* Mg2Zn2S3Se in P3m1: r²SCANh computed E$_{g}$ (direct) 3.056 eV
* GaInBAs$_{3}$ in P3m1, No. 156: PBE unit-cell parameter a 3.950 Å, unit-cell parameter c 9.870 Å, ρ$_{calc}$ 5.232 g/cc, average nearest-neighbor distance ⟨d$_{NN}$⟩ 2.325 Å, smallest interatomic separation 2.061 Å
* Zr$_{2}$HfSi$_{3}$O$_{12}$ in P2, No. 3: r2SCAN (remark: doubtful) m$_{e}$* 0.66 m_e
* beta-tin: PBE DOS near E$_{F}$ (about ±0.2 eV) 0.467 states/eV per atom, average Fermi velocity 12.94 10⁵ m/s
* CdHgSTe in Pmm2, P substituting for Te, 25% P: PW91 computed E$_{gap}$ (HOMO-LUMO) 0.000 eV
* titanium tribromide in R$\bar{3}$, No. 148, substitutional Mn impurity at the Ti site (Mn$_{\mathrm{Ti}}$), doped with 12.5% manganese: LDA computed largest energy gap near the Fermi level 0.901 eV, computed E$_{gap}$ (HOMO-LUMO) 0.102 eV
* rutile hafnium oxide, (100) face, t$_{film}$ = 12.1 Å: PBE EA 3.75 eV [lab value: HfO2 (phase not stated): electron affinity 2.5 eV]
* Mo-Al compound MoAl$_{5}$ in P6$_{3}$22, No. 182: r2SCAN unit-cell parameter a 4.869 Å, unit-cell parameter c 8.825 Å [lab value: a = 4.912, c = 8.86 Å (diffraction)]
* zinc-blende Si$_{0.5}$Ge$_{0.5}$, neutral F interstitial defect (F$_{\mathrm{i}}$), supercell of 32 atoms: PBEsol maximum host-atom displacement 0.828 Å
* SnGe$_{2}$N$_{4}$ in P2$_{1}$/m, No. 11, (010) face, t$_{film}$ = 4.8 Å: PBEsol VBM depth below vacuum 5.97 eV
* rock-salt YBi in Fm-3m, (001) surface, 19.0 Å film: PBE average nearest-neighbor distance ⟨d$_{NN}$⟩ 3.131 Å, extent of the slab's atomic coordinates along the surface normal 16.15 Å, smallest interatomic separation 3.059 Å
* AuIn2Sn2 in Fmm2, (010) surface, 9.7 Å film: r2SCAN (remark: doubtful: it includes the strain energy of another functional's geometry) surface energy σ 0.29 J/m²